Crystal, Symmetry, observed, Theory, Remark, net magnetization [Bohr magnetons per atom]
CoSr2AsO6, I4/m, -, PBEsol, not the ground state, 0.4
intermetallic CoNi, P4/nmm, "CoNi (alloy, Fm-3m): saturation moment per atom 1.235 μB (magnetic induction)", PBEsol+SOC, -, 1.1